DFT results

CaHOF (R3m), +0.8% biaxial strain parallel to (0001)
functional: DFT (r2SCAN)
a-axis length: 3.605 Å
lattice parameter c: 14.76 Å
calculated density: 2.283 g/cm^3
avg. NN distance rNN: 1.526 Å
shortest H–X distance (X in the first shell): 0.969 Å
longest center-to-vertex distance in the H coordination polyhedron: 0.969 Å

Bi4Te4SeS (P2/m)
functional: MACE-MPA-0+D3(BJ) (machine-learned potential)
remark: without LO-TO splitting
highest optical phonon frequency at Γ: 197 cm^-1

WAlO4 (Cmmm), under biaxial strain of +2% in the (001) plane, other dimensions fixed
functional: PET-OMAD-S (machine-learned potential)
remark: without LO-TO splitting
highest optical phonon frequency at Γ: 809 cm^-1

ZnAl2SiP4 (I-42m), same cell size and shape as ZnGa2SiP4
functional: DFT (r2SCAN)
lowest Γ-point phonon frequency excluding acoustic modes (imaginary reported as negative): 123.9 cm^-1

MoGe (P4/nmm)
functional: DFT (LDA)
lowest Γ-point phonon frequency excluding acoustic modes (imaginary reported as negative): 164.0 cm^-1

Cs2LiInF6 (P-3m1), [11-20]–[0001] shear strain: +0.75%
functional: DFT (r2SCAN)
remark: without LO-TO splitting
highest optical phonon frequency at Γ: 520 cm^-1

Fr2NaGaCl5F (I4mm), [110]–[001] shear strain: +5.4%
functional: DFT-PBEsol
calculated Eg: 2.94 eV

gray Se
functional: PET-OMat-S+D3(BJ) (machine-learned potential)
atomic volume: 25.3 Å³ per atom
experiment: volume = 27.26 Å³/atom (diffraction)

Hf2GaBi3 (P-4m2), under biaxial strain of -4.5% in the (001) plane, other dimensions fixed
functional: DFT (r2SCAN)
avg. NN distance rNN: 2.884 Å
shortest Ga–X distance (X in the first shell): 2.733 Å
longest center-to-vertex distance in the Ga coordination polyhedron: 2.973 Å

Ge5Si (P21)
functional: GFN1-xTB (tight binding)
arithmetic mean of the Voigt and Reuss shear moduli: 38.19 GPa
isotropic Young's modulus in the Voigt–Reuss–Hill (VRH) scheme: 94.28 GPa
Poisson's ratio νH in the Hill approximation: 0.234
hardness (Vickers, empirical estimate): 5.767 GPa
speed of sound (longitudinal, polycrystalline): 4.726 km/s
transverse sound velocity vt of the polycrystalline aggregate: 2.784 km/s

SiGe (P-4m2), uniaxial [100] strain of +3%
functional: DFT (r2SCAN)
E_strained − E_unstrained: 8.820 meV/atom
σ_uniaxial (tensile > 0): 4.443 GPa

CaMg5P4 (P-3m1)
functional: SevenNet-l3i5+D3(BJ) (machine-learned potential)
second-order elastic constant C44: 33.41 GPa
Poisson's ratio νH in the Hill approximation: 0.334
speed of sound (longitudinal, polycrystalline): 6.630 km/s
transverse sound velocity vt of the polycrystalline aggregate: 3.313 km/s
Debye temperature from elastic constants: 408.9 K

Sc2Se3 (Pnma)
functional: hybrid DFT (HSE06)
remark: doubtful: the result may have an error that comes from the set-up or the analysis
mean first-shell distance at the Se site: 2.822 Å

Zn2SnSiN4 (I-4), +1% biaxial strain parallel to (001)
functional: DFT-PBEsol
lowest Γ-point phonon frequency excluding acoustic modes (imaginary reported as negative): 157.1 cm^-1
direction-averaged optical dielectric constant: 6.349
mean long-wavelength refractive index: 2.520

ScNb2Mn3 (P4/mmm), 2 GPa
functional: SCAN
remark: doubtful: the cells may be in different spin or electronic states, so their differences needn't come from the stated change
DOS within ~0.2 eV of EF: 0.668 states/eV per atom
spin polarization near EF: -65.02 %
largest local magnetic moment (spin contribution): 2.620 Bohr magnetons

Mo4Cu (P-1)
functional: PET-OMAD-S (machine-learned potential)
atomic volume: 14.7 Å³ per atom

Mg2SSe (R-3m), +0.5% biaxial strain in the (0001) plane
functional: DFT (r2SCAN)
E_strained − E_unstrained: 0.450 meV/atom
⟨σ∥⟩ (tension positive): 0.808 GPa

K2YBiS4 (P2/m), uniaxial [100] strain of +0.75%
functional: DFT-PBEsol
remark: without LO-TO splitting
highest optical phonon frequency at Γ: 262 cm^-1

TlBiS2 (R-3m)
functional: DFT-PBEsol
lowest Γ-point phonon frequency excluding acoustic modes (imaginary reported as negative): 43.77 cm^-1

Pb2ZnO2BrCl (Cm)
functional: vdW-DF3-opt2
effective mass of electrons: 0.45 m_0

rock-salt BaO (Fm-3m), 0.5 GPa
functional: PET-OMat-S (machine-learned potential)
atomic volume: 21.9 Å³ per atom

MgHgZn2Se4 (I-42m)
functional: r2SCAN+D4
effective mass of electrons: 0.13 m_0

CdZn3O4 (P3m1)
functional: DFT (r2SCAN)
calculated Eg: 0.57 eV
experiment: CdZn3O4 (alloy, P63mc): band gap = 2.46 eV (film, near-band-edge luminescence)

Cs2KCu3As2 (R-3m)
functional: hybrid DFT (HSE06)
atomic volume: 30.2 Å³ per atom